We ran DFT (r2SCAN) on the (11-20) surface of AgPb3SiSe4Br3 [P63] and found that its γ_surf is 0.2 J/m². We ran DFT (r2SCAN) on ScCoSi [P4/nmm] (remark: the magnetic order is undecided) and found that its lowest energy among non-FM spin configurations, referenced to FM is 0.0 meV per magnetic atom. We ran DFT (r2SCAN) on Hf4Zr7TaN12 [C2/m] and found that its formation energy is -1.8 eV per atom. We ran HSEsol on MgHgSc2S4Cl2 [C2/m] and found that its formation energy is -1.7 eV per atom. When Mg2CdF6 [Pbcn] is calculated with r2SCAN+rVV10, the formation energy is -3.4 eV per atom. We ran r2SCAN+rVV10 on PbLa3Sb4Se4S8 [P1] and found that its Young's modulus is 49 GPa. We ran DFT (r2SCAN) on a (012) slab of LiAlB8 [Pmn21] and found that its γ_surf is 2.1 J/m². When divanadium pentoxide [Pnma] is calculated with r2SCAN+D4, the formation energy is -2.5 eV per atom. In the lab, V2O5 (Pmmn) shows a formation enthalpy of -1552.4 kJ/mol, or -2.2985 eV/atom. We ran DFT (r2SCAN) on HfPt5Be [P4/mmm] and found that its formation energy is -0.9 eV per atom. We ran RPBE against the same structure relaxed again on ErNiSn [P63mc] (compare: structure) and found that its DFT-RPBE total energy minus that of the lower structure reported for this attempt is 44 meV per atom. When a (110) slab of PbSn3Nb4O12F4 [P2/c] is calculated with r2SCAN+rVV10 (remark: perhaps lowered by a distortion), the γ_surf is 0.9 J/m². When CaAg2V4O12 [P4/nbm] is calculated with r2SCANh, the volume per atom is 14 Å³/atom. We ran HSE06+D3 on Na7AsS2 [Cmcm] and found that its magnetic moment is 0.0 μB/atom. We ran r2SCAN+rVV10 on Sr2BeO3 [Cmce] and found that its ρ is 4.91 g/cc, its energy above the lowest-energy combination of other phases is 7 meV per atom and its atomisation energy per atom is 5.75 eV per atom. We ran r2SCAN, against HSE06's band edges on Zn-site Li (Li_Zn) in ZnBeSnSiN4 [Pc] and found that its EA − EV is 0.73 eV and its min(ET − EV, EC − ET) for the deepest defect level is 0.73 eV. When PbZn2O4 [Cmmm] is calculated with DFT (r2SCAN), the ρ is 7.60 g/cc, the energy above the lowest-energy combination of other phases is 25 meV per atom and the atomisation energy per atom is 3.77 eV per atom. We ran DFT (r2SCAN) on GdScS3 [Pnma] and found that its theoretical band-gap energy is 2.1 eV. Experimentally, it has a band gap of 2.1 eV (optical band gap). When K2BaGa4Si8Te24 [P222] is calculated with r2SCAN+rVV10, the formation energy is -0.4 eV per atom. We ran HSE06+D3 on LiAlTeSe [Pna21] and found that its magnetic moment is 0.0 μB/atom. We ran r2SCAN+U on Ca2CrTiO6 [P21/c] and found that its magnetic moment is 0.2 μB/atom. We ran DFT (r2SCAN) on Sc13Ge16 [Cmmm] and found that its formation energy is -0.8 eV per atom. We ran DFT (r2SCAN) on Lu2OF4 [Pmc21] and found that its shear modulus G is 53 GPa and its Young's modulus is 138 GPa. When BaGa4O7 [P63/m] is calculated with hybrid DFT (HSE06), the theoretical Eg^dir is 4.95 eV. We ran DFT (r2SCAN) on Mn2Rh4GaBi2 [Cmcm] and found that its formation energy is -0.3 eV per atom.